Formula; Symmetry; System; experiment; Functional; Remark; Result
trigonal ZrPt₂S₃Se₃; P3m1, no. 156; -; -; r2SCAN+D3(BJ); -; "lattice constant a 3.657 Å; lattice constant c 16.58 Å; density 7.040 g/cm³; mean distance to the nearest neighbour 2.494 Å"
rhombohedral Ca₂PdZn₃; R3̄m, no. 166; -; -; r²SCAN; -; "lattice constant a 5.407 Å; lattice constant c 13.60 Å; density 5.535 g/cm³; mean distance to the nearest neighbour 2.868 Å"
trigonal HfZrC; P3m1, no. 156; -; -; r²SCAN; -; "lattice constant a 3.304 Å; lattice constant c 5.380 Å; density 9.199 g/cm³; mean distance to the nearest neighbour 2.282 Å"
orthorhombic Sc₄AsSe₃; Cmmm, no. 65; +1% (001) biaxial strain; -; r²SCAN; -; "lattice constant a 7.834 Å; lattice constant b 11.06 Å; lattice constant c 3.830 Å; density 4.921 g/cm³; mean distance to the nearest neighbour 2.704 Å; shortest distance from Se to its first shell of neighbours 2.741 Å"
Mg2TiPb; C2/m; -; -; r²SCAN; -; "lattice constant a 6.080 Å; lattice constant b 6.083 Å; lattice constant c 4.442 Å; density 6.139 g/cm³; mean distance to the nearest neighbour 3.040 Å; mean distance from Ti to its 12 nearest neighbours 3.074 Å"
rhombohedral GeSi₆C; R3m, no. 160; -; -; r²SCAN; -; "lattice constant a 3.712 Å; lattice constant c 36.50 Å; density 2.896 g/cm³; mean distance to the nearest neighbour 2.193 Å; shortest distance from Ge to its first shell of neighbours 2.230 Å; longest distance from Ge to its first shell of neighbours 2.405 Å"
monoclinic InAl₄As₂Sb₃; Cm, no. 8; uniaxial strain ∥ [010]: +2%; -; HSE; -; "lattice constant a 14.09 Å; lattice constant b 4.359 Å; lattice constant c 10.44 Å; density 4.407 g/cm³; mean distance to the nearest neighbour 2.573 Å; shortest distance from In to its first shell of neighbours 2.778 Å"
cubic CoN (cobalt mononitride); F4̄3m, no. 216; at 3 GPa; CoN (zincblende, F-43m) at ambient pressure: a = 4.297 Å; r²SCAN; -; "lattice constant a 4.199 Å; density 6.543 g/cm³; mean distance to the nearest neighbour 1.818 Å; shortest distance from N to its first shell of neighbours 1.818 Å; longest distance from N to its first shell of neighbours 1.818 Å; change in volume -1.074 %"
orthorhombic W₃VCN; Imm2, no. 44; -; -; r²SCAN; -; "lattice constant a 4.216 Å; lattice constant b 4.250 Å; lattice constant c 7.869 Å; density 14.80 g/cm³; mean distance to the nearest neighbour 2.071 Å; shortest distance from C to its first shell of neighbours 2.081 Å"
triclinic CsTlCu₂Br₃Cl; P1, no. 1; -; -; r²SCAN; -; "lattice constant a 6.752 Å; lattice constant b 7.046 Å; lattice constant c 7.181 Å; density 4.499 g/cm³; mean distance to the nearest neighbour 2.476 Å; mean distance from Cu to its 2 nearest neighbours 2.223 Å"
TiRh5; Cmmm; at 15 GPa; -; r²SCAN; -; "lattice constant a 3.741 Å; lattice constant b 11.30 Å; lattice constant c 3.748 Å; density 11.79 g/cm³; mean distance to the nearest neighbour 2.640 Å; shortest distance from Ti to its first shell of neighbours 2.635 Å"
rhombohedral CdO (cadmium monoxide); R3m, no. 160; uniaxial strain ∥ [0001]: -1%; unstrained CdO (Fm-3m): density = 8.15 g/cm³ (293 K, crystalline); r²SCAN; -; "lattice constant a 3.631 Å; lattice constant c 25.63 Å; density 6.558 g/cm³; mean distance to the nearest neighbour 2.191 Å; shortest distance from Cd to its first shell of neighbours 2.190 Å; longest distance from Cd to its first shell of neighbours 2.217 Å"
cubic VRu₂Si; Fm3̄m, no. 225; -; -; r²SCAN; not the ground state; "lattice constant a 5.899 Å; density 9.098 g/cm³; mean distance to the nearest neighbour 2.554 Å; shortest distance from V to its first shell of neighbours 2.554 Å; longest distance from V to its first shell of neighbours 2.554 Å"
monoclinic Pt₅In; P2/m, no. 10; -; -; r²SCAN; -; "lattice constant a 4.027 Å; lattice constant b 3.960 Å; lattice constant c 6.309 Å; density 18.98 g/cm³; mean distance to the nearest neighbour 2.788 Å; mean distance from In to its 12 nearest neighbours 2.827 Å"
tetragonal Cs₃RbTe₂; P4̄m2, no. 115; -0.75% (001) biaxial strain; -; r²SCAN; -; "lattice constant a 6.226 Å; lattice constant c 8.930 Å; density 3.547 g/cm³; mean distance to the nearest neighbour 3.820 Å; shortest distance from Rb to its first shell of neighbours 3.799 Å; longest distance from Rb to its first shell of neighbours 3.799 Å"
orthorhombic InGaPSb; Pmm2, no. 25; uniaxial strain ∥ [100]: -1.5%; -; HSE; -; "lattice constant a 4.163 Å; lattice constant b 4.253 Å; lattice constant c 12.15 Å; density 5.206 g/cm³; mean distance to the nearest neighbour 2.559 Å; shortest distance from Sb to its first shell of neighbours 2.626 Å"
Au3Ag; Pmm2; -; -; GGA-PBEsol; -; "lattice constant a 2.821 Å; lattice constant b 4.774 Å; lattice constant c 5.030 Å; density 17.13 g/cm³; mean distance to the nearest neighbour 2.821 Å; mean distance from Au to its 12 nearest neighbours 2.884 Å"
C54 titanium digermanide; Fddd, no. 70; -; a = 8.618, b = 5.037, c = 8.796 Å (powder XRD, on the paper's own axes), density = 6.69 g/cm³ (TiSi2 type, X-ray); r²SCAN; -; "lattice constant a 5.045 Å; lattice constant b 8.626 Å; lattice constant c 8.732 Å; density 6.752 g/cm³; mean distance to the nearest neighbour 2.616 Å"
monoclinic Al₃Ga₂Sb₂As₃; Cm, no. 8; -; -; HSE; -; "lattice constant a 13.77 Å; lattice constant b 4.154 Å; lattice constant c 10.15 Å; density 4.530 g/cm³; mean distance to the nearest neighbour 2.499 Å; β of the conventional cell 119.6 °"
Nb5Sn; P2/m; -; -; r²SCAN; -; "lattice constant a 4.621 Å; lattice constant b 3.481 Å; lattice constant c 7.280 Å; density 8.720 g/cm³; mean distance to the nearest neighbour 2.846 Å; mean distance from Sn to its 14 nearest neighbours 3.092 Å"
tetragonal In₂Ga₂BAs₅; I4̄m2, no. 119; uniaxial strain ∥ [110]: +4.5%; -; r²SCAN; -; "lattice constant a 4.031 Å; lattice constant c 28.79 Å; density 5.367 g/cm³; mean distance to the nearest neighbour 2.434 Å; shortest distance from In to its first shell of neighbours 2.601 Å; longest distance from In to its first shell of neighbours 2.610 Å"
monoclinic Ag₂GeS₃; Cc, no. 9; -1% (010) biaxial strain; unstrained Ag2GeS3 (orthorhombic, Cmc21): density = 4.82 g/cm³ (experimental); HSE; -; "lattice constant a 6.738 Å; lattice constant b 12.51 Å; lattice constant c 6.586 Å; density 4.771 g/cm³; mean distance to the nearest neighbour 2.308 Å; shortest distance from Ge to its first shell of neighbours 2.166 Å"
Zn2SiGeSe6; R3; +0.75% uniaxial strain along [0001]; -; r2SCAN+D3(BJ); -; "lattice constant a 6.361 Å; lattice constant c 18.82 Å; density 5.326 g/cm³; mean distance to the nearest neighbour 2.397 Å; shortest distance from Si to its first shell of neighbours 2.469 Å; longest distance from Si to its first shell of neighbours 2.476 Å"
hexagonal InSnSb; P6₃mc, no. 186; -; -; r²SCAN; -; "lattice constant a 4.311 Å; lattice constant c 11.18 Å; density 6.560 g/cm³; mean distance to the nearest neighbour 3.044 Å"
orthorhombic Co₂ZrSi₂; Fmmm, no. 69; -; -; r²SCAN; -; "lattice constant a 5.259 Å; lattice constant b 5.260 Å; lattice constant c 9.602 Å; density 6.633 g/cm³; mean distance to the nearest neighbour 2.356 Å; mean distance from Zr to its 16 nearest neighbours 2.959 Å"
monoclinic CuAlTe₂ (copper aluminium ditelluride); Pm, no. 6; -; CuAlTe2 (chalcopyrite, I-42d): density = 5.5 g/cm³; r2SCAN+D3(BJ); -; "lattice constant a 4.086 Å; lattice constant b 4.079 Å; lattice constant c 6.280 Å; density 5.485 g/cm³; mean distance to the nearest neighbour 2.631 Å; β of the conventional cell 90.85 °"
orthorhombic CdHg₂Zn₂Se₅; Imm2, no. 44; -; -; r²SCAN; -; "lattice constant a 4.189 Å; lattice constant b 4.193 Å; lattice constant c 30.20 Å; density 6.507 g/cm³; mean distance to the nearest neighbour 2.565 Å"
trigonal LaZrCo₂Si₂; P3̄m1, no. 164; -2% (0001) biaxial strain; -; r²SCAN; -; "lattice constant a 4.065 Å; lattice constant c 7.264 Å; density 6.456 g/cm³; mean distance to the nearest neighbour 2.545 Å; longest distance from Zr to its first shell of neighbours 2.792 Å; strain normal to the (0001) plane 2.007 %"
BaMg; Pm-3m; -; -; r²SCAN; -; "lattice constant a 4.371 Å; density 3.213 g/cm³; mean distance to the nearest neighbour 3.786 Å"
VAgAl2; P4/mmm; -; -; r²SCAN; -; "lattice constant a 2.755 Å; lattice constant c 7.976 Å; density 5.835 g/cm³; mean distance to the nearest neighbour 2.714 Å"
orthorhombic InTaO₄ (indium orthotantalate); Cmmm, no. 65; uniaxial strain ∥ [100]: +2%; -; r²SCAN; -; "lattice constant a 6.901 Å; lattice constant b 6.990 Å; lattice constant c 3.131 Å; density 7.912 g/cm³; mean distance to the nearest neighbour 2.021 Å; shortest distance from Ta to its first shell of neighbours 1.981 Å"
trigonal TiMoS₃Se; P3m1, no. 156; uniaxial strain ∥ [112̄0]: +1.5%; -; r2SCAN+D3(BJ); -; "lattice constant a 3.281 Å; lattice constant c 12.26 Å; density 4.589 g/cm³; mean distance to the nearest neighbour 2.432 Å; shortest distance from Ti to its first shell of neighbours 2.415 Å; longest distance from Ti to its first shell of neighbours 2.431 Å"